Experimentally, GaBO3 (R-3c) has a volume of 8.53 Å³/atom (100 K, diffraction). Calculations on calcite-type gallium borate with r2SCAN+rVV10 yield an atomic volume of 8.5 Å³ per atom.
Calculations on Zr₅Sb₃O in P6₃/mcm with r²SCAN yield an atomic volume of 19.6 Å³ per atom.
With r²SCAN, we obtain for Zr6ZnGa in P4/mmm an atomic volume of 20.5 Å³ per atom.
With r²SCAN, we obtain for VSr₂O₄Cl in Pbcm an atomic volume of 17.7 Å³ per atom.
Calculations on PtNb₃Ta₄ in P4/mmm with r²SCAN yield an atomic volume of 17.5 Å³ per atom.
Calculations on CdAl4Sb4S in R3m with r2SCAN+rVV10 yield an atomic volume of 28.3 Å³ per atom.
As measured, RhSb (Pnma) has a volume of 18.23 Å³/atom (diffraction). With r2SCAN+rVV10, we obtain for MnP-type RhSb an atomic volume of 18.5 Å³ per atom.
With optB86b-vdW, we obtain for PbS3 in P21/m an atomic volume of 25.3 Å³ per atom.
With r²SCAN, we obtain for SnSmF₇ in P2₁/c an atomic volume of 15.2 Å³ per atom.
Calculations on V₃Hf₃N in Fd3̄m (NSP calculation) with r2SCAN+rVV10 yield an atomic volume of 15.2 Å³ per atom.
Calculations on Na8Tl7Ni8ScF48 in P312 with HSE yield an atomic volume of 14.2 Å³ per atom.
Experimentally, NH4NO3 (P42) has a volume of 8.65 Å³/atom (123 K, diffraction). With r2SCAN+rVV10, we obtain for NH₄NO₃-II an atomic volume of 8.1 Å³ per atom.
With r²SCAN, we obtain for BaSc2Bi2O in P4/mmm an atomic volume of 26.2 Å³ per atom.
With r²SCAN, we obtain for Sc3RhO6 in R-3 an atomic volume of 11.6 Å³ per atom.
In the lab, CuLaBaTe3 (Pnma) shows a volume of 32.60 Å³/atom (diffraction). Calculations on CuLaBaTe₃ in Pnma (NSP calculation) with r²SCAN yield an atomic volume of 32.3 Å³ per atom.
Calculations on Rh₄₈W₂₃V in Pm with r²SCAN yield an atomic volume of 14.2 Å³ per atom.
Calculations on VNb₃₁Mg₁₆O₉₆ in P1 with r²SCAN yield an atomic volume of 11.3 Å³ per atom.
Calculations on Hg₃SiO₂F₆ in P3̄m1 with HSE06+D3 yield an atomic volume of 15.6 Å³ per atom.
Calculations on Si2Se in Cmcm with r²SCAN yield an atomic volume of 23.6 Å³ per atom.
With r²SCAN, we obtain for FeTcSi in P3m1 an atomic volume of 12.4 Å³ per atom.
With GGA-PBEsol, we obtain for Os₂Bi₂O₇ pyrochlore an atomic volume of 12.5 Å³ per atom.
Calculations on TiVCu2 in P4/nmm with r²SCAN yield an atomic volume of 13.2 Å³ per atom.
With r²SCAN, we obtain for BiAl7Ta16O48 in Fmmm (no spin) an atomic volume of 11.0 Å³ per atom.
With r²SCAN, we obtain for Ti3FeAs2 in Pmc21 an atomic volume of 15.1 Å³ per atom.